Simulation summary

## rutile plumbic oxide
DFT-PBE results
atomic volume: 14.8 Å3/atom
experimental value: volume = 13.88 Å³/atom (diffraction)

## magnesium germanium nitride (R3m)
optB88-vdW results
atomic volume: 12.5 Å3/atom

## Pb4TeS3 (Pm-3m)
DFT-PBE results
atomic volume: 29.5 Å3/atom

## half-Heusler titanium cobalt antimonide, (001) in-plane biaxial strain of +2.4%
PET-OMAD-S (machine-learned potential) results
atomic volume: 16.9 Å3/atom

## L12 AuCu3 (Pm-3m)
EAM (force field) results
atomic volume: 13.2 Å3/atom
experimental value: volume = 13.08 Å³/atom (diffraction)

## Mg4TeSe3 (Cm)
DFT-PBEsol results
atomic volume: 27.8 Å3/atom

## B1 magnesium monosulfide, +1.5% axial strain in the [110] direction
DFT-PBEsol results
atomic volume: 17.5 Å3/atom
experimental value: unstrained MgS (Fm-3m): volume = 17.61 Å³/atom (diffraction)

## antiperovskite La3InN
PET-MAD-S 1.6 (machine-learned potential) results
atomic volume: 26.6 Å3/atom
experimental value: volume = 26.96 Å³/atom (diffraction)

## Nb2CP (P6_3/mmc)
SevenNet-l3i5 (machine-learned potential) results
atomic volume: 13.8 Å3/atom

## B2 MgAu
EAM (force field) results
atomic volume: 19.1 Å3/atom
experimental value: volume = 17.48 Å³/atom (diffraction)

## W2Nb (I4/mmm)
DFT-PBEsol results
atomic volume: 16.2 Å3/atom

## rock-salt zirconium(III) nitride (Fm-3m), +1.5% axial strain in the [110] direction
DFT (r2SCAN) results
atomic volume: 12.1 Å3/atom
experimental value: unstrained ZrN (Fm-3m): volume = 11.99 Å³/atom (diffraction)

## copper (Fm-3m), (001) in-plane biaxial strain of -0.8%
RPBE results
atomic volume: 12.4 Å3/atom
experimental value: unstrained Cu (Fm-3m): volume = 11.81 Å³/atom (diffraction)

## fcc palladium, (001) in-plane biaxial strain of -1%
PET-OMat-S (machine-learned potential) results
atomic volume: 15.3 Å3/atom
experimental value: unstrained Pd (Fm-3m): volume = 14.75 Å³/atom (diffraction)

## α-elemental tin (Fd-3m), under 1 GPa
GFN1-xTB (tight binding) results
atomic volume: 33.9 Å3/atom
experimental value: Sn (Fd-3m) at ambient pressure: volume = 34.19 Å³/atom (diffraction)

## TiNi2Zr (Fm-3m)
DFT-PBEsol results
atomic volume: 14.5 Å3/atom

## Li2CuPb (F-43m)
rVV10 results
atomic volume: 17.3 Å3/atom

## Ca2AsBr (R-3m)
DFT-PBEsol results
atomic volume: 27.4 Å3/atom

## NbW3 (Pm-3m)
DFT-PBEsol results
atomic volume: 16.5 Å3/atom

## AgCuSn2 (P-3m1)
DFT (r2SCAN) results
atomic volume: 20.9 Å3/atom

## cubic Laves phase LuAl2
DFT-PBEsol results
atomic volume: 18.9 Å3/atom

## dilithium cyanamide (I4/mmm), (001) in-plane biaxial strain of +3%
DFT (LDA) results
atomic volume: 11.5 Å3/atom
experimental value: unstrained Li2CN2 (I4/mmm): volume = 11.78 Å³/atom (diffraction)

## B2PSb (R3m), (0001) in-plane biaxial strain of +2%
revPBE+D3(BJ)+SOC results
atomic volume: 14.9 Å3/atom

## antifluorite diberyllium carbide, (001) in-plane biaxial strain of -3%
PET-OMat-S (machine-learned potential) results
atomic volume: 6.4 Å3/atom
experimental value: unstrained Be2C (Fm-3m): volume = 6.77 Å³/atom (diffraction)

## calcium magnesium nitride (P-3m1)
DFT-PBEsol results
atomic volume: 13.0 Å3/atom

## rock-salt calcium monotelluride
DFT (LDA) results
atomic volume: 30.0 Å3/atom
experimental value: volume = 31.93 Å³/atom (diffraction)

## wurtzite aluminium arsenide (P6_3mc)
DFT-PBE results
atomic volume: 23.5 Å3/atom
experimental value: AlAs (F-43m): volume = 22.67 Å³/atom (diffraction)

## beta-cristobalite silicon(IV) oxide (I-42d)
DFT-PBEsol results
atomic volume: 15.2 Å3/atom
experimental value: SiO2 (P3221): volume = 12.55 Å³/atom (diffraction)

## NbVN2 (P-6m2)
rVV10 results
atomic volume: 10.1 Å3/atom

## osmium(IV) sulfide (P4_2/mnm)
MACE-MPA-0 (machine-learned potential) results
atomic volume: 17.3 Å3/atom
experimental value: OsS2 (Pa-3): volume = 14.79 Å³/atom (diffraction)

## A15 Ti3Ir (Pm-3n)
PET-OMAD-S (machine-learned potential) results
atomic volume: 15.2 Å3/atom
experimental value: volume = 15.71 Å³/atom (diffraction)

## YCo2Ge2 (I4/mmm)
DFT (LDA) results
atomic volume: 14.9 Å3/atom